DFT results

| crystal | symmetry | system | functional | remark | net spin moment [μB/atom] | experiment |
|---|---|---|---|---|---|---|
| orthorhombic PrNiSi2 | Amm2, #38 | - | DFT-PBEsol | - | 0.55 | - |
| cubic HfRhCo4 | F-43m, #216 | in the NbRhCo4 lattice | DFT-r2SCAN | - | 1.16 | - |
| CuSiO3 | Pmma | +0.5% biaxial strain in the (001) plane | HSE06+D3(BJ) | not the ground state | 0.20 | - |
| cubic Mn2CoGe | F-43m, #216 | biaxially strained by -1% in the (001) plane | DFT-r2SCAN | doubtful: the run may have ended in a false, metastable or unconverged electronic or spin state | 2.23 | unstrained Mn2CoGe (F-43m): saturation moment per atom 0.7475 μB (polycrystal, 5 K, SQUID) |
| orthorhombic Cr2Ru3Ir3 | Fmmm, #69 | - | PBEsol+SOC | - | 0.18 | - |
| tetragonal CuCoPd2As2 | P-4m2, #115 | - | TM | - | 0.12 | - |
| FeGe2 | I4/mcm | -2.4% uniaxial strain along [001] | r²SCAN+rVV10 | - | 0.55 | - |
| cubic CoPd7 | Fm-3m, #225 | - | DFT (LDA) | doubtful | 0.52 | - |
| tetragonal CoNiTe2O2 | P4mm, #99 | biaxially strained by +2.4% in the (001) plane, cell otherwise fixed | TASK | - | 0.59 | - |
| cubic Mn2FeGa | F-43m, #216 | biaxially strained by -2% in the (001) plane | DFT-r2SCAN | - | 1.78 | unstrained Mn2FeGa (tetragonal Heusler (D0_22-type), I4/mmm): saturation moment per atom 0.1775 μB (5 K, magnetometry) |
| L12 VPt3 | - | uniaxial strain ε = -1% along [111] | MN15-L | doubtful | 0.36 | unstrained VPt3 (Cu3Au type, Pm-3m): saturation moment per atom 0.0253 μB (atomically ordered) |
| trigonal Ce2O2Se | P-3m1, #164 | in the Ce2O2S lattice | SOGGA | - | 0.36 | - |
| Fe2Bi2O7 | C2/m | - | vdW-DF-cx | - | 0.55 | - |
| rhombohedral ScSbFe2O6 | R3, #146 | in the ScSbNi2O6 lattice | DFT-HSE06 | - | 0.80 | - |
| PbFe2I6 | C2/m | - | PBEsol0 | - | 0.89 | - |
| monoclinic AgMnO2 | C2/m, #12 | biaxially strained by +2% in the (100) plane | DFT-PBEsol | not the ground state | 0.98 | - |
| trigonal V2S3Te | P3m1, #156 | in the Ge2S3Te lattice | DFT-HSE06 | - | 0.42 | - |
| orthorhombic CsCoS2 | Immm, #71 | - | DFT-PBEsol | - | 0.14 | - |
| tetragonal Sc5Co4Ni | P4/mmm, #123 | uniaxial strain ε = +0.8% along [100] | HISS | - | 0.17 | - |
| D03 Fe3Ga | Fm-3m | - | DFT-HSE06 | - | 2.21 | - |
| Nb3CrRu4 | Im-3m | - | WC | - | 0.47 | - |
| monoclinic Co5Ge | P2/m, #10 | - | r²SCAN+rVV10 | - | 1.40 | - |
| LiMn3S4F2 | P-3m1 | - | DFT-HSE06 | - | 1.20 | - |
| tetragonal ZrWFe2 | P4/mmm, #123 | - | DFT-r2SCAN | - | 0.57 | - |